[M08-HX] AlGa2P3 (#119): computed band gap = 4.0 eV
[DFT (PBEsol)] Al2B (#164) (remark: without LO-TO splitting): top optical phonon = 1037 cm-1
[PET-MAD-S 1.6 (machine-learned potential)] TiPbF6 (#225) (remark: without LO-TO splitting): top optical phonon = 625 cm-1
[DFT-LDA] Re2N (#194): energy of formation = -0.2 eV/atom; vs expt.: Re2N (phase not stated): formation enthalpy 4.1 kJ/mol (298 K)
[BEEF-vdW] Lu2MgSiO6 (#148): volume = 11 Å³/atom
[r2SCAN meta-GGA] Pb2Cd2S3Te (#160): volume = 33 Å³/atom
[EV93] GaBiAg2S4 (#82): hole mass (harmonic mean over directions) = 0.822 m_e
[r2SCAN meta-GGA] Al3NP2 (#115), +3% strain applied along the [001] axis: energy relative to the unstrained cell = 4.331 meV/atom, uniaxial stress, positive in tension = 2.968 GPa
[DFT-LDA] Sc5AgSe8 (F-43m): mean electron mass = 0.55 m_e
[DFT (PBEsol)] PbSr2BaSb2O (#107) (remark: doubtful): hole mass (harmonic mean over directions) = 0.241 m_e
[B3PW91] TaIrSn (F-43m): computed band gap = 2.0 eV; vs expt.: optical gap 2.4 eV (diffuse reflectance)
[r²SCAN+SOC] Al4BNAs4 (#160) (remark: doubtful: the gap is so narrow that the bands may be crossed or inverted): computed band gap = 0.1 eV